Computed values

Crystal  Space group  Method  B_RPA [GPa]  measured
Nb3N2  R-3c  the RPA on the bulk modulus (on r2SCAN's orbitals)  282  -
dysprosium phosphide  Fm-3m  the RPA on the bulk modulus (on r2SCAN's orbitals)  93  -
TiAl3-type TaPd3  -  the RPA on the bulk modulus (on r2SCAN's orbitals)  238  -
orthorhombic perovskite lanthanum yttrium oxide  -  the RPA on the bulk modulus (on r2SCAN's orbitals)  147.3  -
Th2IrAu  R-3m  the RPA on the bulk modulus (on r2SCAN's orbitals)  99.6  -
BaBe2P2  I4/mmm  the RPA on the bulk modulus (on r2SCAN's orbitals)  72  -
La2Ni4AlSi3  P-4m2  the RPA on the bulk modulus (on r2SCAN's orbitals)  126  -
KAlTe2  I4/mcm  the RPA on the bulk modulus (on r2SCAN's orbitals)  22.9  -
CuHg2GaS4  I-4  the RPA on the bulk modulus (on r2SCAN's orbitals)  72  -
Zr3IrN  Cmcm  the RPA on the bulk modulus (on r2SCAN's orbitals)  188  -
Zr2Zn2Al  I4/mmm  the RPA on the bulk modulus (on r2SCAN's orbitals)  102.9  -
ZrTi2Ga4  I4/mmm  the RPA on the bulk modulus (on r2SCAN's orbitals)  120  -
silicon monoselenide  Fm-3m  the RPA on the bulk modulus (on r2SCAN's orbitals)  63.3  -
Bi2O2(SO4)  C2/c  the RPA on the bulk modulus (on r2SCAN's orbitals)  110.6  -
Ni2PdP  I-4  the RPA on the bulk modulus (on r2SCAN's orbitals)  201  -
ordered ScIn0.5Al0.5  P4/mmm  the RPA on the bulk modulus (on r2SCAN's orbitals)  77.9  -
silver tetracyanoborate  P-43m  the RPA on the bulk modulus (on r2SCAN's orbitals)  31.8  -
elpasolite K2NaYF6  -  the RPA on the bulk modulus (on r2SCAN's orbitals)  41  -
Sn3Te2S  P-3m1  the RPA on the bulk modulus (on r2SCAN's orbitals)  50  -
TiPtSi  Pnma  the RPA on the bulk modulus (on r2SCAN's orbitals)  200  -
Zn3SeS2  Cc  the RPA on the bulk modulus (on r2SCAN's orbitals)  74.3  -
Sc3NiSi3  C2/m  the RPA on the bulk modulus (on r2SCAN's orbitals)  120  -
Li2BaGa2Ge2  R-3m  the RPA on the bulk modulus (on r2SCAN's orbitals)  49.8  -
LaOsSi2  P21/m  the RPA on the bulk modulus (on r2SCAN's orbitals)  136  -
Hf3Al4C6  R-3m  the RPA on the bulk modulus (on r2SCAN's orbitals)  203  -
InAl2Sb3  Cc  the RPA on the bulk modulus (on r2SCAN's orbitals)  55.9  -
YCu2Ge2  I4/mmm  the RPA on the bulk modulus (on r2SCAN's orbitals)  113.6  -
Sc2Ni3P4  P-4m2  the RPA on the bulk modulus (on r2SCAN's orbitals)  149  -
ZnAlSbTe  Pmm2  the RPA on the bulk modulus (on r2SCAN's orbitals)  52  -
hP12-tungsten diboride  P63/mmc  the RPA on the bulk modulus (on r2SCAN's orbitals)  329  bulk modulus = 349 GPa (powder, ultrasonic)
Zr2N  P42/mnm  the RPA on the bulk modulus (on r2SCAN's orbitals)  189  -
Pt2CuSn  I4/mmm  the RPA on the bulk modulus (on r2SCAN's orbitals)  200  -